Simulation summary

compound & space group & system & functional & result & observed \\
\hline
FeMnSi & #189 & Al-on-Fe substitution (Al(Fe)), 16.7% Al & r²SCAN & a 6.414 Å; c-axis length 3.097 Å; average distance from the impurity site to the 4 nearest atoms 2.485 Å; volumetric strain based on volume per atom 1.291 % & - \\
LaCoZn & P31m & - & GGA-PBEsol & a 6.991 Å; c-axis length 3.900 Å & - \\
UCoGa5 & P4/mmm & - & r²SCAN & a 4.202 Å; c-axis length 6.627 Å & a = 4.233, c = 6.723 Å (diffraction) \\
RuN2 & Pnnm & Ni substituting for Ru, 1 in 8 & r²SCAN & a 4.042 Å; unit-cell parameter b 4.854 Å; c-axis length 2.722 Å; average distance from the impurity site to the 6 nearest atoms 2.077 Å; volumetric strain based on volume per atom -0.838 % & - \\
high-pressure clinoenstatite (MgSiO3) & C2/c & C substituting for O (4-fold site), 1 in 24 & HSE & a 9.580 Å; unit-cell parameter b 8.876 Å; c-axis length 5.012 Å; mean shortest interatomic distance from the doping site 1.787 Å; volumetric strain based on volume per atom 1.951 % & - \\
Ge2IrPd3Si2 & #6 & Cu-on-Ge substitution (Cu(Ge)) (site 1 of 2), 1 in 8 & r²SCAN & a 5.614 Å; unit-cell parameter b 3.421 Å; c-axis length 6.311 Å; average distance from the impurity site to the 8 nearest atoms 2.590 Å; volumetric strain based on volume per atom -0.913 % & - \\
Nb2W2S5Se3 & Pm & P substituting for Se (site 1 of 3), 1 in 6 & r²SCAN+D3(BJ) & a 5.714 Å; unit-cell parameter b 3.298 Å; c-axis length 12.41 Å; average distance from the impurity site to the 3 nearest atoms 2.437 Å; volumetric strain based on volume per atom -0.876 % & - \\
L12 Ni3Pt & #221 & Bi-on-Ni substitution (Bi(Ni)), 1 in 24 & GGA-PBEsol & a 3.639 Å; average distance from the impurity site to the 12 nearest atoms 2.676 Å; volumetric strain based on volume per atom 3.250 % & - \\
Al5CuRu4 & #123 & - & r²SCAN & a 3.013 Å; c-axis length 14.56 Å; density 7.572 g/cm3; average distance from each atom to its closest neighbor 2.554 Å; closest atom–atom distance 2.501 Å & - \\
BaCoSi2 & #59 & Ca-on-Ba substitution (Ca(Ba)), 1 in 8 & r²SCAN & a 3.877 Å; unit-cell parameter b 6.427 Å; c-axis length 6.397 Å; average distance from the impurity site to the 20 nearest atoms 3.623 Å; volumetric strain based on volume per atom -1.443 % & - \\
NiAs-type IrSn & #194 & Mn-on-Ir substitution (Mn(Ir)), 5.56% Mn & r²SCAN & a 4.011 Å; c-axis length 5.608 Å; average distance from the impurity site to the 8 nearest atoms 2.795 Å; volumetric strain based on volume per atom 0.647 % & - \\
Cu2HfS2Se & #2 & As-on-Se substitution (As(Se)), 1 in 4 & r²SCAN & a 3.758 Å; unit-cell parameter b 6.703 Å; c-axis length 9.639 Å; average distance from the impurity site to the 6 nearest atoms 2.624 Å; volumetric strain based on volume per atom -0.900 % & - \\
ordered BaAgAs0.5Sb0.5 & #187 & - & r²SCAN & a 4.755 Å; c-axis length 9.154 Å; density 6.365 g/cm3; average distance from each atom to its closest neighbor 3.004 Å; closest atom–atom distance 2.745 Å & - \\
ordered In0.5Ga0.5As0.375Sb0.625 & #25 & S-on-As substitution (S(As)) (site 3 of 3), 1 in 6 & r²SCAN & a 4.408 Å; unit-cell parameter b 4.372 Å; c-axis length 24.53 Å; average distance from the impurity site to the 4 nearest atoms 2.598 Å; volumetric strain based on volume per atom 0.165 % & - \\
GaIn2N3 & #20 & O-on-N substitution (O(N)) (next to 1 Ga and 3 In), 1 in 12 & r²SCAN & a 4.866 Å; unit-cell parameter b 14.46 Å; c-axis length 4.839 Å; average distance from the impurity site to the 4 nearest atoms 2.169 Å; volumetric strain based on volume per atom 0.962 % & - \\
Cu3Sn & #194 & Mo-on-Sn substitution (Mo(Sn)), 1 in 6 & r²SCAN & a 5.437 Å; c-axis length 4.317 Å; average distance from the impurity site to the 12 nearest atoms 2.656 Å; volumetric strain based on volume per atom -1.605 % & - \\